First-principles data

formula, space group, case, method, remark, cell volume per atom [Å³/atom], observed
Ca₅Mg, "C2/m, No. 12", -, DFT-LDA, -, 36.9, -
BaSr₂MgTe₄, "Imma, No. 74", -, SevenNet-l3i5 (machine-learned potential), -, 37.1, -
HfFe₄Al₈, "I4/mmm, No. 139", under 10 GPa, r²SCAN, doubtful, 13.1, -
HfTa₂VO₈, "C222, No. 21", under 6 GPa, MACE-MPA-0 (machine-learned potential), -, 12.9, -
Pb₂HfNbO₆, "P4/mmm, No. 123", -, GGA-PBEsol, -, 13.6, -
SbCl₃, "P3̄1m, No. 162", -, DFT-LDA, -, 27.2, -
TiVSi, P4/nmm, -, MACE-MPA-0 (machine-learned potential), -, 14.3, -
MnP-type NiGe, -, -, PET-OMAD-S (machine-learned potential), -, 13.1, volume 13.40 Å³/atom (diffraction)
zinc blende HgS, -, -, rev-vdW-DF2, -, 26.3, volume 25.05 Å³/atom (diffraction)
AgCd2AlTe4, I-42m, -, PBE0, -, 33.0, -
ZrSe3, Cmcm, at 1 GPa, DFT-LDA, -, 22.0, ZrSe3 (P21/m) at ambient pressure: volume 23.89 Å³/atom (diffraction)
BiNbO₄, "I4₁/amd, No. 141", -, MS0, -, 15.7, BiNbO4 (P-1): volume 13.55 Å³/atom (diffraction)
SiH₃Br, "Cmc2₁, No. 36", -, rVV10, -, 16.8, -
PtCo2Ni2Al5, R3m, -, GGA-PBEsol, -, 12.1, -
WMo₃S₂Te₆, "Imm2, No. 44", +1% (010) biaxial strain, r²SCAN+rVV10, -, 24.5, -
urea (CH4N2O), P-421m, -, HSE06+D3, -, 8.9, "volume 9.11 Å³/atom (293 K, diffraction)"
half-Heusler MgCuSb, -, -1.5% (001) biaxial strain, LAK, -, 20.1, unstrained MgCuSb (F-43m): volume 19.55 Å³/atom (diffraction)
MgAl₂O₄ spinel, "Fd3̄m, No. 227", -0.75% uniaxial strain parallel to [111], rigid-ion Morse (force field), -, 9.4, unstrained MgAl2O4 (Fd-3m): volume 9.87 Å³/atom (diffraction)
AgAu₂CoIn₂, "P3m1, No. 156", -, MACE-MPA-0 (machine-learned potential), -, 17.9, -
NiCu4In3, P3m1, -, GGA-PBEsol, -, 16.0, -
TlMgSbBr₆, "P312, No. 149", under 2 GPa, r²SCAN, -, 31.8, -
CaScAl₆, "P4/mmm, No. 123", -3% (001) biaxial strain, GGA-PBEsol, -, 17.2, -
NiCo₃Al₄, "P4/mmm, No. 123", -, vdW-DF3-opt1, -, 11.4, -
TlSe-type InGaTe₂, -, -, MS-PBEl, -, 30.7, -
TaTi, P4/nmm, -1.5% biaxial strain in the (100) plane, EAM (force field), -, 17.8, -
RbK4CuBi2, R-3m, -, HSE, -, 39.0, -
W3Si2, P4/mbm, -1% biaxial strain in the (001) plane, HISS+SOC, -, 13.9, -
C7H7NO3S, P-1, -, rVV10, -, 9.8, "volume 10.10 Å³/atom (120 K, diffraction)"
YCO, "C2/m, No. 12", -, optPBE-vdW, -, 14.4, -
TaCu₆Al₅, "Cmmm, No. 65", +2.4% (001) biaxial strain, HSE, -, 13.8, -
Ga₄NAs₂P, "R3m, No. 160", under 2.5 GPa, PET-OMAD-S (machine-learned potential), -, 18.5, -
MoMnIrGe, "F4̄3m, No. 216", -, GGA-PBEsol, doubtful, 13.6, -